{"compound": "iron dioxide", "space_group": "C2/m", "measured": "FeO2 (P1): volume = 14.21 Å³/atom (diffraction)", "method": "r²SCAN+U+rVV10", "mean atomic volume [Å³/atom]": 10.1}
{"compound": "SrB2O5H2", "space_group": "P2_12_12_1", "system": "spin-restricted", "method": "r²SCAN+rVV10", "mass density [g/cm3]": 3.68, "crystal binding energy relative to isolated atoms [eV atom⁻¹]": 5.72}
{"compound": "RbAgNiF6", "space_group": "F-43m", "method": "r²SCAN+U", "G [GPa]": 42, "elastic modulus [GPa]": 108}
{"compound": "FeAgSeO4", "space_group": "Imma", "method": "r²SCAN+U+rVV10", "calculated smallest valence-to-conduction band separation at the same k-point [eV]": 0.87}